Within r2SCAN, neutral antisite Pt on the Nb sublattice (Pt_Nb) (site 2 of 6) in Nb14PtSn (space group Cmmm) (32-atom supercell) is found to have an electronic density of states near the Fermi level (within about 0.4 eV) of 0.870 states/eV per atom.
Within r2SCAN, a neutral Mn-on-Al antisite in YMn2Al2C (space group P4/mmm) (24-atom cell) is found to have an average outward relaxation of the first-neighbor shell around the defect of 0.015 Å and a largest host-atom relaxation distance of 0.024 Å.
Within rVV10, Al substituting for Ge (site 5 of 8) in Ge8S3Se4Te (space group Pm) (1 in 16) is found to have a calculated ε(lowest unoccupied) − ε(highest occupied) of 0.000 eV.
BaIrGeO6 (space group P312) was studied in MACE-MPA-0 (machine-learned potential) (remark: not the ground state), where its formation energy from the elements equals -1.71 eV per atom.
Within r2SCAN+rVV10, a (0 1 0)-oriented surface of NbCoP (space group Pnma) (5.4 Å thick film) is found to have a WF of 4.50 eV.
As measured, MnCo2Ge (Fm-3m) has an ordered moment of 3.25 μB (for Mn, XMCD). Within WC, L21 MnCo2Ge is found to have an electronic density of states near the Fermi level (within about 0.4 eV) of 0.395 states/eV per atom, an electron spin polarization in an energy window around E_F of 67.20 % and a highest spin magnetic moment among all atomic sites of 2.957 μB.
A (1 1 0)-oriented surface of Ag8P (space group I4/mmm) (12.1 Å thick film) was studied in HSE06 (remark: doubtful: it includes the strain energy of another functional's geometry), where its γ_surf equals 0.90 J/m².
Within HSE06, a (11-20)-oriented surface of CaAgF3 (space group R3c) (5.9 Å thick film) is found to have a γ_surf of 0.36 J/m².
Within GW (G0W0 from HSE06), silver thioarsenate (space group Pmn21) is found to have a calculated ε(lowest unoccupied) − ε(highest occupied) of 1.413 eV.
Within SevenNet-0 (machine-learned potential), a (1 0 0)-oriented surface of KEuPdO3 (space group C2/m) (18.9 Å thick film) is found to have a γ_surf of 0.49 J/m².
A two-dimensional crystal of SnAu2F8 (space group P-1) (N = 2 layers) was studied in OFR2, where its E_vac − E_CBM equals 7.07 eV.
Within r2SCAN, Ba2Ga3Si (space group Fmmm) is found to have an electronic density of states near the Fermi level (within about 0.4 eV) of 0.422 states/eV per atom.